Calculations on BeZn4S5 [R3m] with PBEsol yield an average electron effective mass of 0.20 mₑ. Calculations on YNbSe4 [I41/a] (at 2 GPa) with HSE06 yield a volume per atom of 25.4 Å^3/atom. With r2SCAN, we obtain for In2HfC [P63/mmc] a K0 of 103 GPa. With r2SCAN, we obtain for CdZn5S4Te2 [R3] a K0 of 64 GPa. With vdW-DF-cx, we obtain for cubic tin telluride a volume per atom of 31.5 Å^3/atom. Experimentally, SnTe (Fm-3m) has a volume of 31.55 Å³/atom (diffraction). With HSE06, we obtain for BaZnO2 (barium zincate) [P4/nmm] a calculated minimum vertical band gap of 4.301 eV and a median of the optical transition energies of 9.851 eV. Calculations on a 2D sheet of Sn2PtS6 with rSCAN yield an EA of 4.96 eV. With PET-OMat-S (machine-learned potential), we obtain for BaLa2ZnS5 [I4/mcm] a ΔHf of -1.88 eV per atom. With SCAN, we obtain for SiGeS4 [I-4] (-1% biaxial strain in the (100) plane) a calculated band gap Eg of 2.85 eV. Calculations on TiNi4Cu [F-43m] (at 10 GPa) with PBEsol yield a volume per atom of 11.0 Å^3/atom. Calculations on C16H4Cl4N4 [P-1] (under an applied pressure of 2 GPa) with r2SCAN+D3(BJ)-ATM (remark: doubtful) yield a hole eff. mass (directional harmonic avg.) of 1.540 mₑ. With r2SCAN, we obtain for Zr2VNiGe2 [P-4m2] (remark: doubtful) an elastic constant C44 of 76.49 GPa, an atomic orbital magnetic moment (most magnetic element) of -0.018 μB, a Poisson's ratio (Hill) of 0.273, an aggregate compressional wave velocity VP of 5.857 km s⁻¹, an isotropic aggregate VS of 3.274 km s⁻¹ and a Debye temperature (elastic) of 426.1 K.